perovskite KCoF3 (Pm-3m): theory against experiment

Transverse speed of sound: expt.: 3.105 km/s (cubic perovskite, 298 K, isotropic Hill average of measured single-crystal elastic constants, ultrasonic pulse); 3.108 km/s (cubic perovskite, 298 K, isotropic Hill average of measured single-crystal elastic constants, ultrasonic pulse) | calculated: r2SCAN+U 3.21 km/s
Bulk modulus: expt.: 77.3 GPa (perovskite, 298 K, adiabatic, ultrasonic pulse); 76.49 GPa (perovskite, 298 K, isothermal, ultrasonic pulse) | calculated: PET-OMat, Reuss's bound at 300 K, on a structure that the potential relaxed and DFT didn't 63.9 GPa; PBEsol, Reuss's bound at 300 K, on the crystal relaxed again in that 75.2 GPa; AM05 78 GPa; PBE+U 68.7 GPa; r2SCAN+U 82.3 GPa; r2SCAN+U, Reuss's bound at 300 K 76.9 GPa; LDA 101 GPa
Shear modulus: expt.: 36.92 GPa (perovskite, 298 K, Hill average of measured single-crystal constants, ultrasonic pulse); 36.84 GPa (perovskite, 298 K, Hill average of measured single-crystal constants, ultrasonic pulse); 36.9 GPa (VRH average of elastic constants of Rousseau et al.) | calculated: r2SCAN+U 39.5 GPa; AM05 33.5 GPa; PBE+U 33.2 GPa; LDA 40 GPa